Calculated properties

We ran HISS on a (101̄0) slab of CuKCl₂ (R3̄m) (9.8 Å film) and found that its calculated band gap Eg is 3.2 eV.
We ran HLE17 on a (112̄0) slab of Ga₄NP₂As (P3m1) (5.6 Å film) and found that its calculated band gap Eg is 1.6 eV.
We ran HSE06 on Sc₄CSeS₂ (Cmmm) and found that its calculated band gap Eg is 0.0 eV.
We ran MVS on a (010) slab of In₃P₂As (Cc) (6.3 Å film) and found that its calculated band gap Eg is 1.2 eV.
When AgPdCa₄ (P4/mcc) is calculated with HISS, the calculated band gap Eg is 0.0 eV.
We ran HSE06 on AgCu₅Ti₄ (Cmmm) and found that its calculated band gap Eg is 0.0 eV.
When a (101) slab of TiMg (P4/nmm) (13.7 Å film) is calculated with r²SCAN+rVV10, the calculated band gap Eg is 0.0 eV.
We ran r²SCAN+SOC on In5PAs2Sb2 (Imm2) (remark: doubtful: so small a gap may close between the k-points) and found that its calculated band gap Eg is 0.0 eV.
When a 2D sheet of germanium(II) sulfide (GeS) (P6₃mc) (2 layers) is calculated with LDA, the calculated band gap Eg is 1.1 eV. In the lab, GeS (Pnma) shows a band gap of 1.6 eV (nanostructure, 60 layers, absorption edge).
When Pb₂Cd₂Rb₃Cs (Pm) is calculated with r²SCAN, the calculated band gap Eg is 0.3 eV.
When the (100) surface of MgSn2Sb2 (Cmc21) (7.1 Å film) is calculated with HSE06, the calculated band gap Eg is 0.0 eV.
We ran rVV10 on InRhF6 (C2/m) and found that its calculated band gap Eg is 1.4 eV.
When InScSe₂ (R3m) is calculated with HSE06, the calculated band gap Eg is 0.5 eV.
We ran PBEsol on Cu₂AgY₃ (P4/mmm) and found that its calculated band gap Eg is 0.0 eV.
We ran PBEsol on Cs2Rb2KNaAs2 (P3m1) and found that its calculated band gap Eg is 0.0 eV.
We ran PBEsol+SOC on Ni₃Co (C2/m) and found that its calculated band gap Eg is 0.0 eV.
We ran HSE06 on a (001) slab of AlAu₂Pd₂ (I4/mmm) (9.0 Å film) and found that its calculated band gap Eg is 0.0 eV.
When the (110) surface of ZnInSn (F-43m) (4.6 Å film) is calculated with HSE06, the calculated band gap Eg is 0.0 eV.
We ran HSE06 on CuCo₃ (Pmmn) (remark: doubtful: the cell isn't fully relaxed) and found that its calculated band gap Eg is 0.0 eV.
When AgRaPoF (P4/nmm) is calculated with HSE06, the calculated band gap Eg is 1.3 eV.
When Ga₂PdIrSr (P4/nmm) is calculated with r²SCAN, the calculated band gap Eg is 0.0 eV.
When a (112̄0) slab of Zn₂Cd₃S₂Se₃ (R3m) (6.1 Å film) is calculated with HSE06, the calculated band gap Eg is 2.7 eV.
We ran HSE06 on the (110) surface of Ca2YAg (P4mm) (10.3 Å film) and found that its calculated band gap Eg is 0.0 eV.
We ran HISS+SOC on RaAs₂O₆ (P3̄1m) and found that its calculated band gap Eg is 6.0 eV.
We ran WC on a (010) slab of Rh₂Ta (Cmcm) (11.9 Å film) and found that its calculated band gap Eg is 0.0 eV.
When a (100) slab of AlScGe (Cmcm) (7.9 Å film) is calculated with HSE06, the calculated band gap Eg is 0.0 eV.
When a (110) slab of AlCu₂Ag (P4mm) (6.5 Å film) is calculated with HSE06, the calculated band gap Eg is 0.0 eV.
We ran HSE06 on Cs3KRb2S6 (Imm2) and found that its calculated band gap Eg is 2.8 eV.
We ran rVV10 on a 2D sheet of h-ditungsten trinitride (1 layer) and found that its calculated band gap Eg is 0.0 eV.
When a thin (101̄0)-oriented layer of Ti₂Ge (about 12 Å thick, with W for the outermost Ti) is calculated with HSE06, the calculated band gap Eg is 0.0 eV.
We ran HSE12 on Al₃MoTi₂ (Cmmm) and found that its calculated band gap Eg is 0.0 eV.
When the (0001) surface of W3Te4 (R-3) (7.8 Å film) is calculated with r²SCAN (remark: doubtful: the gap is so narrow that the bands may be crossed or inverted), the calculated band gap Eg is 0.1 eV.